{"compound": "h-BN", "method": "GW (G0W0 from PBE)", "computed smallest valence-to-conduction band gap at the same k-point [eV]": 4.907, "measured": "BN (hexagonal (layered), P63/mmc): smallest direct gap 6.42 eV (film, 300 K, photocurrent excitation spectroscopy)"}
{"compound": "Al2S3", "space_group": "Cc", "system": "-4.5% biaxial strain in the (001) plane", "method": "r2SCAN", "computed smallest valence-to-conduction band gap at the same k-point [eV]": 3.261, "measured": "unstrained Al2S3 (P61): band gap 4.1 eV"}
{"compound": "marcasite-type OsP2", "system": "-2% uniaxial strain along [100]", "method": "PBEsol", "computed smallest valence-to-conduction band gap at the same k-point [eV]": 1.034}
{"compound": "trigonal Ga5AlN6 (gallium aluminum nitride)", "space_group": "P3m1, #156", "method": "LDA", "computed smallest valence-to-conduction band gap at the same k-point [eV]": 2.447}
{"compound": "CdHgBr4 (cadmium mercury bromide)", "system": "two-dimensional structure", "method": "HSE06", "computed smallest valence-to-conduction band gap at the same k-point [eV]": 3.249}
{"compound": "CrMo3O12", "space_group": "Pm", "method": "r2SCAN+rVV10", "computed smallest valence-to-conduction band gap at the same k-point [eV]": 1.716}
{"compound": "trigonal ZrSiC2", "space_group": "P3m1, #156", "method": "GW (G0W0 from PBE)", "computed smallest valence-to-conduction band gap at the same k-point [eV]": 1.623}
{"compound": "ZrO2", "space_group": "P42/nmc", "system": "at 6 GPa", "method": "PBEsol", "computed smallest valence-to-conduction band gap at the same k-point [eV]": 4.133, "measured": "ZrO2 (tetragonal, P42/nmc): smallest direct gap 5.87 eV (film, nanostructure, 5 nm layers in Al2O3 nanolaminate, Al2O3 absorption subtracted, optical transmission and reflection)"}
{"compound": "Al2PSb", "space_group": "P3m1", "method": "GW (G0W0 from PBE)", "computed smallest valence-to-conduction band gap at the same k-point [eV]": 1.064}
{"compound": "ceria (CeO2)", "space_group": "Fm-3m, #225", "system": "+1% biaxial strain in the (001) plane, other dimensions held", "method": "HSE06", "computed smallest valence-to-conduction band gap at the same k-point [eV]": 3.642, "measured": "unstrained CeO2 (cubic fluorite, Fm-3m): smallest direct gap 3.27 eV (powder, UV-vis absorption)"}
{"compound": "spinel CdGa2O4", "space_group": "Fd-3m", "system": "+2% uniaxial strain along [110]", "method": "HSE06@PBE", "computed smallest valence-to-conduction band gap at the same k-point [eV]": 2.974, "measured": "unstrained CdGa2O4 (Fd-3m): band gap 3.5 eV (powder, diffuse reflectance)"}
{"compound": "rhombohedral CdZnTe2 (cadmium zinc telluride)", "space_group": "R3m, #160", "system": "-1% biaxial strain in the (0001) plane", "method": "GLLB-SC", "computed smallest valence-to-conduction band gap at the same k-point [eV]": 1.199}
{"compound": "trigonal Ga2AlP3 (gallium aluminum phosphide)", "space_group": "P3m1, #156", "system": "+2% biaxial strain in the (0001) plane, other dimensions held", "method": "GW (G0W0 from LDA)", "computed smallest valence-to-conduction band gap at the same k-point [eV]": 2.224}
{"compound": "chalcopyrite CuGaSe2", "space_group": "I-42d, #122", "system": "-1.5% biaxial strain in the (001) plane", "method": "PBE", "computed smallest valence-to-conduction band gap at the same k-point [eV]": 0.336, "measured": "unstrained CuGaSe2 (I-42d): band gap 1.68 eV (bulk)"}
{"compound": "monoclinic ZrGeSi2O8", "space_group": "C2/m, #12", "method": "HSE06@PBE", "computed smallest valence-to-conduction band gap at the same k-point [eV]": 5.165}
{"compound": "tetragonal Sr2PbHf3O9 (strontium lead hafnium oxide)", "space_group": "P4/mmm, #123", "system": "+3.6% shear strain between [100] and [001]", "method": "PBE", "computed smallest valence-to-conduction band gap at the same k-point [eV]": 3.118}